Computed values

Be₂MgTe₃ (Cmc2₁)
functional: QSGW
calculated band gap: 4.12 eV

NaCu5S3 (Cmcm)
functional: r2SCAN
energy above competing phases: 30 meV/atom

gadolinium orthoaluminate perovskite (Pnma), (112) facet
functional: r2SCAN
ionization potential: 6.63 eV

MnPd5Cd4 (P2/m), (001) surface
functional: r2SCAN
remark: on the second side of (001), S next to Cd and Pd, H to Pd
energy of H2S's fragments side by side in r2SCAN: -0.83 eV

TlCaPb2SnV3O12 (P-1)
functional: HSE06
calculated band gap: 3.84 eV

O₆Th₂Zr (Immm), (110) facet
functional: r2SCAN
surface energy: 0.83 J/m²

Al₂As₂Ir₃Pt₂RbZr₂ (P3̄m1)
functional: r2SCAN
net moment: 0.00 μB per atom

AlIr₄Ti₃ (I4/mmm)
functional: r2SCAN
calculated band gap: 0.00 eV

Au₃Mg₂O₆Ta (C2/m), (131̄) facet
functional: r2SCAN
surface energy: 0.92 J/m²

CuO₄Ta (Imma)
functional: r²SCAN+U+rVV10
density: 8.26 g/cm³
energy above competing phases: 136 meV/atom

N₁₀Pb₂Zr₁₁ (P3̄m1)
functional: r2SCAN
energy of formation: -1.70 eV per atom

nickel(II) chromate (NiCrO₄) (Cmcm)
functional: r²SCAN+U+rVV10
bulk modulus: 89 GPa

Er₂Ga₃Pt₉ (I4/mmm)
functional: r2SCAN
density: 17.12 g/cm³
energy above competing phases: 10 meV/atom
states at Fermi level: 0.23 per eV per atom

ullmannite-type BiIrSe
functional: r²SCAN+rVV10
bulk modulus: 135 GPa

ScGa4N5 (Cmc21)
functional: r2SCAN
density: 5.47 g/cm³
energy above competing phases: 84 meV/atom
cohesive energy: 4.78 eV/atom

KO₂Ta (P6₃/mmc)
functional: HSE06
calculated least direct gap: 1.96 eV

Zn3BeAl8O16 (P-4m2)
functional: HSE06
least vertical distance from the electrons' band to the next, near its edge, in HSE06, up to 5 eV: 2.50 eV

AlBaO₆SrTa (P4/nmm)
functional: r2SCAN
bulk modulus: 182 GPa

pentaniobium trisilicide (Nb₅Si₃) (P6₃/mcm)
functional: r2SCAN
energy of formation: -0.63 eV per atom
lab value: Nb5Si3 (I4/mcm): formation enthalpy -485.3 kJ/mol (298 K)

AlN (R-3)
functional: HSE06
calculated least direct gap: 4.97 eV
lab value: AlN (F-43m): smallest direct gap 5.93 eV (film, spectroscopic ellipsometry)

dialuminum trisulfide (Al₂S₃) (P31c)
functional: vdW-DF3-opt2
volume: 20.0 Å³ per atom

F₂LaSe₂Y (R3̄m)
functional: r²SCAN+rVV10
net moment: 0.00 μB per atom

SiTe₃Y (P1̄)
functional: r²SCAN+rVV10
calculated least direct gap: 1.94 eV

Co₃Th₂ (Cmce)
functional: r2SCAN
energy of formation: -0.07 eV per atom

GeLi₈O₆ (P6₃cm), (101̄2) facet
functional: r2SCAN
surface energy: 1.04 J/m²

MnAu2TeO6 (C2)
functional: r²SCAN+U
bulk modulus: 89 GPa

PdTaW₂ (P4/mmm)
functional: r2SCAN
shear modulus: 116 GPa
Young's modulus: 303 GPa

BC₁₉N₄ (Cm)
functional: r²SCAN+U+rVV10
energy of formation: -0.05 eV per atom

copper indium selenide (CuInSe₂) (Pbam)
functional: r²SCAN+rVV10
bulk modulus: 36 GPa
lab value: CuInSe2 (chalcopyrite, I-42d): bulk modulus 62 GPa

ordered Ba₀.₅Ca₀.₅Th₅P₆ (P6₃/mmc)
functional: r2SCAN
energy of formation: -1.69 eV per atom

In2Hf2Ta2N3 (P-3m1)
functional: r2SCAN
bulk modulus: 178 GPa

LaSb₃Se₆ (P2₁/m)
functional: r²SCAN+rVV10
density: 5.64 g/cm³
energy above competing phases: 10 meV/atom
cohesive energy: 3.68 eV/atom